First-principles data

DFT-LDA predicts that tellurium-I has a volume of 32.1 A^3/atom. As measured, Te (P3121) has a volume of 33.77 Å³/atom (diffraction).
PET-MAD-S 1.6 (machine-learned potential) predicts that Li2Sn5 in P4/mbm has a volume of 23.5 A^3/atom. In the lab, Li2Sn5 (P4/mbm) shows a volume of 23.56 Å³/atom (diffraction).
DFT (PBE) predicts that β-zirconium monosilicide has a volume of 17.7 A^3/atom. When it is measured, the volume is 17.49 Å³/atom (diffraction).
MACE-MPA-0 (machine-learned potential) predicts that hydrophilite (calcium chloride) (remark: doubtful) has a volume of 29.3 A^3/atom. Experimentally, CaCl2 (Pnnm) has a volume of 28.09 Å³/atom (diffraction).
DFT-LDA predicts that BaGe3 in P6_3/mmc (remark: doubtful: the k-mesh, or the interpolation on it, may be too coarse) has a volume of 24.1 A^3/atom.
DFT-LDA gives TiNiSi2 in Pmn21 a volume of 12.3 A^3/atom.
PET-MAD-S 1.6 (machine-learned potential) predicts that Ca3Ag3AsP2 in P-62m has a volume of 20.4 A^3/atom.
rigid-ion Morse (force field) predicts that CoTiO3 in R-3 has a volume of 10.6 A^3/atom. Experiment gives it a volume of 10.27 Å³/atom (diffraction).